First-principles data

PBE gives Mn$_2$AlO$_4$ (space group #74) ((001)-plane biaxial strain: +1%) a cell volume per atom of 10.7 Å³/atom.
vdW-DF-C09 gives PbSrTiSnO$_6$ (space group #123) a formation energy of -2.53 eV atom⁻¹.
PBE gives InGa$_2$AlO$_6$ (space group #8) a shortest Al nearest-neighbour distance of 1.770 Å and a longest Al–neighbour distance in the first coordination sphere of 1.823 Å.
PBEsol+U gives LaGe$_2$TaO$_8$ (space group #119) a theoretical E$_g$^dir of 3.106 eV.
PBEsol predicts that MgSnAs2 (space group R3m) (-1.5% uniaxial strain along [11-20]) has a mean lateral strain ε$_{lat}$ of 0.514 %.
PBEsol predicts that RuCoPtSi$_6$ (space group #156) has a near-Fermi-level density of states (DOS, window half-width ≈ 0.2 eV) of 0.364 states/eV per atom.
rev-vdW-DF2 predicts that Sn$_3$SSe$_5$ (space group #156) has a m$_h$* (harmonic average over directions) of 0.552 m_e.
PBEsol gives W3MoO12 (space group Amm2) (-1% uniaxial strain along [100]) a longest O–neighbour distance in the first coordination sphere of 1.898 Å and a mean lateral strain ε$_{lat}$ of 0.385 %.
PET-OMat-S (machine-learned potential) predicts that indium monobismuthide (space group #71) has a cell volume per atom of 30.6 Å³/atom. When InBi (P4/nmm) is measured, the volume is 29.88 Å³/atom (diffraction).
PBE predicts that CrVO$_3$ (space group #155) ((0001)-plane biaxial strain: +2%) has a cell volume per atom of 10.0 Å³/atom.
r2SCAN predicts that Ga$_2$Al$_2$SiO$_8$ (space group #12) has a unit-cell parameter a of 12.13 Å, a length of lattice vector b of 2.906 Å, a c-axis lattice parameter of 9.174 Å, a D$_{calc}$ of 4.428 g/cm³, an average nearest-neighbor distance ⟨d$_{NN}$⟩ of 1.772 Å and a lattice angle β of the conventional cell of 125.8 deg.
optB86b-vdW gives ScMn$_6$Sn$_6$ (space group #191) (non-spin-polarized) (remark: doubtful) a near-Fermi-level density of states (DOS, window half-width ≈ 0.4 eV) of 1.645 states/eV per atom.
PBEsol predicts that SiGe$_5$Sb$_8$ (space group #6) has a D$_{calc}$ of 5.005 g/cm³, an average nearest-neighbor distance ⟨d$_{NN}$⟩ of 2.683 Å, a unit-cell parameter a of 10.86 Å, a length of lattice vector b of 4.331 Å, a c-axis lattice parameter of 11.04 Å and a lattice angle β of the conventional cell of 119.3 deg.
PBE gives TaPd3 (space group Fmmm) (on the lattice of VPd3) a near-Fermi-level density of states (DOS, window half-width ≈ 0.4 eV) of 0.386 states/eV per atom.
PBEsol predicts that NiMo (space group #123) (same cell size and shape as NiCu) has an average nearest-neighbor distance ⟨d$_{NN}$⟩ of 2.464 Å and an average Mo-site bond length (12 nearest neighbors) of 2.479 Å.
PBE predicts that LaLuSi$_2$O$_7$ (space group #5) has a m$_e$* of 0.55 m_e.
r2SCAN predicts that LaScAl2O6 (space group Imm2) has a theoretical bandgap energy of 4.19 eV.
r2SCAN gives VReTe$_4$ (space group #187) (at a pressure of 0.5 GPa) a near-Fermi-level density of states (DOS, window half-width ≈ 0.2 eV) of 0.429 states/eV per atom, a spin polarization P close to the Fermi level of 79.36 % and a largest local spin magnetic moment μ$_{spin}$ of 1.465 μB.
PBEsol gives an isolated sheet of hafnium(IV) telluride (same cell size and shape as VTe$_2$) a workfunction of 4.37 eV.
PBE predicts that Cu2Ta2P3Cl3 (space group Amm2) has a D$_{calc}$ of 6.291 g/cm³, an average nearest-neighbor distance ⟨d$_{NN}$⟩ of 2.406 Å, a unit-cell parameter a of 8.653 Å, a length of lattice vector b of 3.236 Å, a c-axis lattice parameter of 12.97 Å and an average Cu-site bond length (4 nearest neighbors) of 2.351 Å.
PBEsol gives orthorhombic chromium(III) vanadate ((010)-plane biaxial strain: +2.4%) (remark: not the ground state) a net magnetic moment μ of 0.50 μB per atom.
PBEsol predicts that BaSnGe$_3$O$_9$ (space group #188) (at a pressure of 8 GPa) has a cell volume per atom of 14.3 Å³/atom. Measurements on BaSnGe3O9 (P-6c2) at ambient pressure find a volume of 15.04 Å³/atom (diffraction).
PBE+D3(BJ) gives gallium monoarsenide (space group #194) (at a pressure of 4 GPa) a density of states at the Fermi energy of 0.387 states/eV per atom and a Fermi-surface average of v$_F$ of 8.786 10⁵ m/s.
PBE+D3(BJ) predicts that MgSnO$_2$ (space group #99) (remark: doubtful) has a c-axis lattice parameter of 4.577 Å.